Calculated properties

the (100) NaAlGe surface [P4/nmm] (4.2 Å film) was studied in DFT-PBEsol (remark: doubtful: the gap is so narrow that the bands may be crossed or inverted), where its computed lowest direct bandgap equals 0.086 eV.

the (001) FeCo₄ surface [Immm] (12.6 Å film) was studied in DFT-PBE, where its magnetization M equals 1.9 μB/atom.

Within MS2, Bi₄Se₄IBr₃ [Pm] (remark: doubtful: it relaxed to a cell whose proportions differ from the given one's by over 8%) is found to have an electron band mass of 0.43 m0.

Within PET-OMAD-S (machine-learned potential), B incorporated on the Si sublattice in ordered Ge₀.₇₅Si₀.₂₅ [R3̄m] (1 in 8) is found to have an energy of substitution of 0.6 eV.

The (11-20) surface of GaAlNP [P3m1] (7.0 Å film) was studied in DFT-PBE, where its computed lowest direct bandgap equals 1.148 eV.

An isolated sheet of ordered MoS₁.₅Se₀.₅ was studied in WC (remark: doubtful), where its ionization potential (IP) equals 5.9 eV.

the (112̄0) IGZO surface [R3m] (6.6 Å film) was studied in DFT-PBEsol, where its mean nearest-neighbour distance equals 1.938 Å, its height difference between the highest and lowest nuclei in the film equals 5.233 Å and its smallest interatomic separation equals 1.850 Å.

the (100) TaMo₂ surface [Fmmm] (4.8 Å film) was studied in DFT-PBEsol, where its electron work function equals 4.1 eV.

Within DFT (LDA), a (100) slab of TaW (about 10 Å thick) is found to have an electron work function of 4.3 eV.

Within PET-OMat-S (machine-learned potential), the (100) In₂S₂Se surface [C2] (19.8 Å film) is found to have a γ_surf of 0.2 J m-2.

Within r²SCAN+rVV10, SnGe2Si9 [Cm] (remark: doubtful: it includes the strain energy of another functional's geometry) is found to have a formation energy per atom of 0.1 eV/atom.

Within SevenNet-l3i5 (machine-learned potential), tungsten mononitride [P6₃mc] is found to have a volume per atom of 12 Å3/atom. Measurements on WN (P-6m2) find a volume of 10.23 Å³/atom (diffraction).

The (100) surface of Hg2ZnTe3 [Imm2] (9.1 Å film) was studied in TPSS, where its electron affinity χ equals 4.1 eV.

Within DFT-r2SCAN, In₂GaAlSb₂As₂ [Pmm2] is found to have an isotropic aggregate V_S of 2.429 km s⁻¹ and an elastic Debye temperature θ_D of 262.8 K.

A neutral missing Ga atom (site 1 of 2) in Ga₂AlAs₃ [P3m1] (24-atom cell) was studied in DFT-PBE, where its mean radial displacement of the defect's first coordination shell (positive outward) equals -0.196 Å and its largest displacement of a host atom equals 0.269 Å.

Within DFT-PBE, a neutral Ga vacancy in InAlGaN3 [Pmm2] (24-atom cell) is found to have a net spin magnetisation per cell of 3 μ_B and a largest atomic spin magnetic moment of 0.532 μ_B.